crystal  space group  case  functional  remark  result  measured
WNb2HfC3  R3m  at a pressure of 6 GPa  vdW-DF  -  volume 13 Å³ per atom  -
GaInSb2  P4/mmm  uniaxially strained by +3% along [110], zero transverse strain  DFT-LDA  -  density of states within about 0.2 eV of the Fermi level 0.619 states/eV per atom; mean Fermi velocity 8.325 10⁵ m/s; energy relative to the unstrained cell 8.335 meV/atom; uniaxial stress, positive in tension 3.158 GPa  -
FeCsI2Br  C2/m  ↑↑↓ spin order  r2SCAN meta-GGA  -  largest spin moment on one atom 3.408 μB; energy relative to the parallel start -0.849 meV per Fe atom  -
Mg6MnAs2  P-62m  +1.5% uniaxial strain along [0001]  DFT (PBEsol)  -  density of states within about 0.2 eV of the Fermi level 0.595 states/eV per atom; spin polarisation near the Fermi level -49.44 %; largest spin moment on one atom 3.410 μB; magnetocrystalline anisotropy (positive for an easy axis) -0.004 meV/atom; magnetocrystalline anisotropy per volume (positive for an easy axis) -0.030 MJ/m³; orbital moment of the most magnetic element 0.032 μB  -
Al4Ni2PtIr  I4mm  -  r2SCAN meta-GGA  -  density of states within about 0.2 eV of the Fermi level 0.435 states/eV per atom  -
AlGaZn2  Pmma  -  MS-PBEl  -  density of states within about 0.2 eV of the Fermi level 0.288 states/eV per atom  -
MgCdSe2  Amm2  +0.5% biaxial strain in the (100) plane  HSE06 hybrid DFT  -  calculated smallest direct gap 2.335 eV; median energy of the optical transitions 6.707 eV; energy relative to the unstrained cell 0.074 meV/atom; mean in-plane stress, positive in tension 0.186 GPa  -
tetrataenite (FeNi)  -  uniaxial strain ∥ [110]: +0.75%  r2SCAN meta-GGA  -  density of states within about 0.2 eV of the Fermi level 0.607 states/eV per atom; mean Fermi velocity 5.291 10⁵ m/s; spin polarisation near the Fermi level -56.03 %; largest spin moment on one atom 2.954 μB  unstrained FeNi (alloy, Fm-3m): ordered moment 2.6 μB (for Fe, neutron diffuse scattering)
C4H7BrClNS2  Cc  at 2 GPa  HSE06+D3  -  longest distance from H to its first shell of neighbours 1.093 Å; change in volume -11.29 %  -
Zn4IrMn  C2/m  uniaxial strain ∥ [100]: +1%  SevenNet-0 (machine-learned potential)  -  volume 14 Å³ per atom  -
VTaS4  P2/c  -  HISS  doubtful: the cells may be in different spin or electronic states, so their differences needn't come from the stated change  density of states within about 0.4 eV of the Fermi level 0.227 states/eV per atom  -
FeTa  Pm-3m  ↑↑↓↓ spin order  mTASK  -  density of states within about 0.4 eV of the Fermi level 0.849 states/eV per atom; largest spin moment on one atom 2.190 μB  -
PbSnSeTe  P63mc  -  GLLB-SC  -  mean electron effective mass 0.33 electron masses  -
C10F4N4S4  P2_1/c  using the C10H4N4S4 cell parameters  rVV10  doubtful  hole mass (harmonic mean over directions) 2.659 m_e  -
B6NSb5  Pmm2  -  DFT (PBEsol)  -  volume 16 Å³ per atom  -
BaSrPbRuO6  F-43m  -  HSE06 hybrid DFT  not the ground state  volume 14 Å³ per atom  -
CrSiO3  Pmma  spins 120° spiral  DFT-LDA  doubtful: it relaxed to a cell whose proportions differ from the given one's by over 8%  largest spin moment on one atom 3.456 μB; energy relative to the parallel start -108.5 meV per Cr atom  -
PtAuPd6  P4/mmm  -  DFT-LDA  -  density of states within about 0.2 eV of the Fermi level 1.912 states/eV per atom  -
Sn2Fe5Si  Cmmm  uniaxial strain ∥ [010]: +1.5%  DFT (PBEsol)  not the ground state  volume 13 Å³ per atom  -
β-cristobalite SiO2  I-42d  (100) in-plane biaxial strain of +2.4%  r2SCAN meta-GGA  -  energy relative to the unstrained cell 4.812 meV/atom; mean in-plane stress, positive in tension 2.432 GPa  -
MnPbBa2O6  P-3m1  ↑↑↓ spin order  optPBE-vdW  -  largest spin moment on one atom 2.716 μB  -
wurtzite ZnO  P6_3mc  (10-10) in-plane biaxial strain of -2.4%  PBEsol+D3(BJ)  -  calculated smallest direct gap 0.664 eV  unstrained ZnO (P63mc): band gap 3.4 eV
PtZrGe  Pnma  -  r2SCAN meta-GGA  -  density of states within about 0.4 eV of the Fermi level 0.239 states/eV per atom; shear modulus (Hill average) 88.88 GPa; Young's modulus (Hill average) 229.3 GPa; Poisson's ratio (Hill average) 0.290; longitudinal speed of sound in a polycrystal 5.091 km/s; transverse speed of sound in a polycrystal 2.768 km/s  -
Ag  Fm-3m  (110) in-plane biaxial strain of +1.5%  SevenNet-0 (machine-learned potential)  -  energy relative to the unstrained cell 2.225 meV/atom; mean in-plane stress, positive in tension 1.328 GPa  -
PbHgSSe  Cm  -  DFT-LDA  -  calculated band gap 0.2 eV  -
CuGeP2  I-42d  -  DFT (PBEsol)  -  density of states within about 0.2 eV of the Fermi level 0.486 states/eV per atom  -
Be2Ge2PSbAs2  P1  ordered, space group P1, 67% unlike pairs  r2SCAN meta-GGA  -  density 4.724 g/cm³; mean distance to the nearest neighbour 2.272 Å  -
Sn2Pb4ZnMgSe4S4  Pm  at a pressure of 8 GPa  HSE06 hybrid DFT  -  calculated band gap 0.0 eV  -
Zr5In2Ge  I4/mmm  -  PET-OMat-S (machine-learned potential)  -  bulk modulus 97 GPa  -
In5As2Sb3  Imm2  -  r2SCAN meta-GGA  -  volume 32 Å³ per atom  -
TlOsBr6  R-3m  -  r2SCAN meta-GGA  doubtful: it includes the strain energy of another functional's geometry  formation energy -0.6 eV per atom  -
RaAs2O6  P-31m  -  r2SCAN meta-GGA  -  formation energy -1.9 eV per atom  -